compound	symmetry	system	functional	remark	result	experimental value
ZrPbO3	Amm2	-	PBEsol	-	volume 14.4 A^3/atom	volume 14.36 Å³/atom (diffraction)
Hf2Ru2C3	C2/m	+2.25% uniaxial strain along [001]	r2SCAN	-	maximum first-shell Hf–neighbour separation r_max 2.304 Å; mean transverse strain ε_trans -0.591 %	-
Bi4Au4Ca	I4/m	-	PBEsol+D3(BJ)	doubtful: it includes the strain energy of another functional's geometry	heat of formation -0.23 eV atom⁻¹	-
YPo	Fm-3m	-	LDA	without LO-TO splitting	highest Γ-point phonon frequency 161 cm^-1	-
Zn4Cd2S5Te	P3	-	r²SCAN0	-	calculated electronic band gap 3.61 eV	-
β-O	R-3m	-	r²SCAN+D3(BJ)+SOC	-	largest atomic spin magnetic moment 0.832 μB; magnitude of the largest atomic orbital magnetic moment 0.000 μB	-
YCoGe2	Cmcm	-	r2SCAN	-	heat of formation -0.63 eV atom⁻¹	-
Pt7MnSi2	I4/mmm	-1% uniaxial strain along [001]	PBEsol	-	unit cell dimension a 3.943 Å; lattice parameter c 19.26 Å; crystallographic density Dx 16.38 g/cm3; average nearest-neighbour interatomic distance 2.498 Å; d_min(Mn–first shell) 2.771 Å; maximum first-shell Mn–neighbour separation r_max 2.788 Å	-
Ga4Nb3Ti	Pmm2	+3% biaxial strain in the (001) plane, other dimensions held	r²SCAN+SOC	-	electronic DOS in a window of about ±0.2 eV centered on the Fermi energy 0.442 states/eV per atom	-
GeC	P-4m2	on the lattice of SiC	r2SCAN	-	calculated electronic band gap 0.00 eV	-
ScTeCl	-	2D sheet	r2SCAN	-	average in-plane Young's modulus of the sheet 41.84 N/m	-
pyrochlore Ir2Bi2O7	-	+1.5% biaxial strain in the (111) plane, other dimensions held	PBEsol	-	electronic DOS in a window of about ±0.4 eV centered on the Fermi energy 0.355 states/eV per atom; E_strain 7.332 meV atom⁻¹; half-trace of the in-plane stress tensor (compression negative) 6.516 GPa	-